Computed values

Formula & Space group & System & Method & Remark & Result & experimental value \\
\hline
rhombohedral Ta₄VC₅ & R3̄m & substitutional Zr impurity at the Ta site (site 2 of 2), substitution level 1/16 & PBEsol & - & a-axis length 3.116 Å; unit-cell parameter c 37.82 Å; ⟨dNN⟩ (dopant site, 6-fold coordination) 2.261 Å; lattice volume change on a per-atom basis 0.676 % & - \\
BN & - & ultrathin sheet & HSE06 & - & ionisation energy 6.6 eV & - \\
monoclinic Ga₆N₅P & Cm & substitutional C impurity at the N site (site 3 of 5), substitution level 1/10 & AM05 & doubtful: it includes the strain energy of another functional's geometry & substitutional energy 2.3 eV & - \\
orthorhombic NiGe(001) slab & - & 11.7 Å slab & MACE-MPA-0 (machine-learned potential) & - & surface energy γ 1.2 J/m² & - \\
monoclinic ordered Hf₀.₇₅Zr₀.₂₅Se₂ & P2/m & - & PBE+D3(BJ) & - & a-axis length 6.437 Å; cell length b 3.724 Å; unit-cell parameter c 12.14 Å & - \\
tetragonal ScNi₂Si₂(100) slab & I4/mmm & 3.8 Å slab & PBE & - & electronic DOS in a window of about ±0.2 eV centered on the Fermi energy 0.711 states/eV per atom & - \\
tetragonal PbSnSe₂(100) slab & P4/nmm & 4.3 Å slab & SCAN & - & conduction band minimum below the vacuum level 3.4 eV & - \\
triclinic MoTe₄Br & P1̄ & ultrathin sheet, 2-layer slab & r²SCAN+rVV10 & - & avg. NN distance rNN 2.755 Å; out-of-plane distance between the outermost atoms 11.20 Å; average interlayer spacing 6.671 Å & - \\
monoclinic Hg₄Zn₂Se₂STe₃ & Pm & - & Stillinger-Weber (force field) & - & atomic volume 28 Å³/atom & - \\
orthorhombic CoP(001) slab & - & 13.7 Å slab & revPBE & doubtful: it includes the strain energy of another functional's geometry & surface energy γ 1.2 J/m² & - \\
orthorhombic TiV₃O₈ & Immm & - & PBE & - & magnetic moment 0.2 μB per atom & - \\
YBiTe3 & R3m & - & SevenNet-0+D3(BJ) (machine-learned potential) & - & ΔHf -0.8 eV/atom & - \\
high-temperature clinoenstatite (MgSiO3) & C2/c & - & r2SCAN & - & ΔHf -3.1 eV/atom & MgSiO3 (I): formation enthalpy -3.2107 eV/atom (298.15 K, HF solution calorimetry) \\
tetragonal NaCl & I4/mmm & - & PBE0@PBE & - & calculated VBM–CBM gap 7.1 eV & NaCl (Fm-3m): band gap 8.97 eV \\
tetragonal AgGaTe₂ & I4̄2d & - & r2SCAN & - & atomic volume 31 Å³/atom & volume 29.51 Å³/atom (diffraction) \\
hexagonal ordered Ta₀.₅Nb₀.₅N(112̄0) slab & P6̄m2 & 5.9 Å slab & PBEsol & - & surface energy γ 2.9 J/m² & - \\
Cd4TeSSe2 & Cm & - & PBE+D3(BJ) & - & direction-averaged hole mass mh (harmonic mean) 0.168 m_0 & - \\
orthorhombic Bi₂GeO₅ & Cmc2₁ & substitutional Si impurity at the Ge site, substitution level 1/4 & HSE06 & - & calculated widest gap in the density of states around EF 3.860 eV; calculated energy gap between occupied and unoccupied states 3.860 eV & Bi2GeO5 (orthorhombic, Cmc21): optical gap 3.35 eV (powder, nanostructure, from absorption edge near 370 nm, nanosheet microflowers, UV-vis diffuse reflectance) \\
monoclinic TaMoSe₄ & Cm & - & r²SCAN+D3(BJ) & - & calculated VBM–CBM gap 0.0 eV & - \\
trigonal In₂AlP₃ & P3̄m1 & neutral vacancy on the P sublattice (next to 6 In), supercell of 24 atoms & PBE & - & electronic DOS in a window of about ±0.4 eV centered on the Fermi energy 0.309 states/eV per atom & - \\
InSb & - & (110) film, about 12 Å thick, with Bi for the outermost Sb & PBE & - & calculated VBM–CBM gap 0.5 eV & - \\
orthorhombic NbW₃ & Cmmm & neutral vacancy on the W sublattice (8-fold site), tungsten-rich, 36 atoms/cell & PET-OMat-S (machine-learned potential) & - & E_f 3.8 eV & - \\
Be3La2As4 & P-6m2 & - & PBEsol & - & electronic DOS in a window of about ±0.4 eV centered on the Fermi energy 0.214 states/eV per atom; shear modulus (VRH average) 28.24 GPa; VRH Young's modulus 73.66 GPa; single-crystal elastic constant C11 110.9 GPa; single-crystal elastic constant C12 57.56 GPa; single-crystal elastic constant C13 32.45 GPa & - \\
ordered Sb₂Se₂.₅S₀.₅ & - & ultrathin sheet & LDA & - & ionisation energy 5.3 eV & - \\
cubic CsCl(110) slab & Pm3̄m & 16.8 Å slab & PBE & doubtful: it includes the strain energy of another functional's geometry & surface energy γ 0.1 J/m² & - \\
CrIBr₂ & - & ultrathin sheet & r2SCAN & - & ionisation energy 6.5 eV & - \\
MnTe & Fm-3m & - & PBEsol & not the ground state & atomic volume 22 Å³/atom & MnTe (P63/mmc): volume 25.70 Å³/atom (300 K, diffraction) \\
monoclinic ordered Ge₀.₅Si₂.₅N₄ & Pm & neutral vacancy on the N sublattice (site 7 of 8), supercell of 28 atoms & PBEsol & doubtful & total magnetization of the cell 0.457 μB; maximum local spin moment 0.073 μB & - \\
tetragonal Mo₅As₄(110) slab & I4/m & 20.3 Å slab & PET-OMAD-S (machine-learned potential) & - & surface energy γ 1.1 J/m² & - \\
wurtzite GaAs(112̄0) slab & - & 4.0 Å slab & PET-OMAD-S (machine-learned potential) & - & surface energy γ 0.5 J/m² & GaAs (zinc-blende, F-43m): surface energy 0.86 J/m² ((110) face) \\
monoclinic ordered Ga₀.₅Al₀.₅B₂N₃ & Cm & substitutional Sn impurity at the Al site, substitution level 1/6 & r²SCAN+rVV10 & doubtful: it includes the strain energy of another functional's geometry & substitutional energy 8.4 eV & - \\
AgCoNiAl3 & P3m1 & (11-20) surface, 8.4 Å film & PBE & - & electronic DOS in a window of about ±0.2 eV centered on the Fermi energy 0.606 states/eV per atom & - \\